First-principles data

GaPb intermetallic in R-3m, no. 166 by DFT (PBE) -> cell volume per atom 26.5 Å3/atom
As2Sb2SeTe5 in Pm, no. 6 by TPSS -> cell volume per atom 30.5 Å3/atom
strontium chromium arsenide (SrCr2As2) in I4/mmm, no. 139 by DFT (PBE) -> cell volume per atom 20.2 Å3/atom
hafnium zirconium oxide (HfZrO4) in P-4m2, no. 115, uniaxial strain ε = -1.6% along [110] by MACE-MPA-0 (machine-learned potential) -> cell volume per atom 11.4 Å3/atom
lithium zinc hydride (LiZnH2) in P4/mmm, no. 123 by PET-OMAD-S (machine-learned potential) -> cell volume per atom 9.0 Å3/atom
barium lead hafnium oxide (BaPbHf2O6) in Pmm2, no. 25 by DFT-LDA -> cell volume per atom 13.8 Å3/atom
HfZrGe2O8 in P-4m2, no. 115 by DFT (PBE) -> cell volume per atom 10.9 Å3/atom
dreyerite (BiVO4), P = 3 GPa by PET-OMAD-S (machine-learned potential) -> cell volume per atom 13.9 Å3/atom; vs experiment: BiVO4 (I41/amd) at ambient pressure: volume = 14.63 Å³/atom (diffraction)
K2PbGeO4 in C2 by SevenNet-0 (machine-learned potential) -> cell volume per atom 18.8 Å3/atom
Ge2Si3 in Imm2, +1% uniaxial strain along [001] by r2SCAN meta-GGA -> cell volume per atom 21.2 Å3/atom
magnesium zinc oxide (MgZn2O3) in Cm, no. 8 by vdW-DF-C09 -> cell volume per atom 11.9 Å3/atom
silver palladium lead oxide (Ag2PdPbO4) in I-4m2, no. 119, P = 3 GPa by DFT (PBEsol) -> cell volume per atom 13.0 Å3/atom